L10 PtFe by PBEsol (remark: not the ground state) => V/N 13 A^3/atom [observed: volume = 13.80 Å³/atom (diffraction)]
Al<sub>4</sub>Te<sub>2</sub>SeS in Pm, no. 6, ε<sub>biax</sub> = +0.5% in the (100) plane by PBE => V/N 29 A^3/atom
MnCoPt<sub>2</sub> in Pmmm, no. 47 by MACE-MPA-0 (machine-learned potential) => V/N 14 A^3/atom
SnSi<sub>3</sub>O<sub>8</sub> in P-4m2, no. 115, at a pressure of 6 GPa by rigid-ion Morse (force field) => V/N 19 A^3/atom
TaVO<sub>4</sub> in Cmmm, no. 65, ↑↓↑↓ spin stacking of (010) planes by PBE => V/N 11 A^3/atom
In<sub>5</sub>GaAs<sub>2</sub>P<sub>4</sub> in P1, no. 1, -1% strain applied along the [010] axis by MACE-MPA-0+D3(BJ) (machine-learned potential) => V/N 26 A^3/atom
W<sub>3</sub>Mn<sub>20</sub>C<sub>6</sub> in Fm-3m, no. 225 by PBE => V/N 10 A^3/atom
CsFeS2 in Immm, +0.5% uniaxial strain along [010] by PBE (remark: doubtful: it relaxed to a cell whose proportions differ from the given one's by over 8%) => V/N 30 A^3/atom [observed: unstrained CsFeS2 (Immm): volume = 28.79 Å³/atom (diffraction)]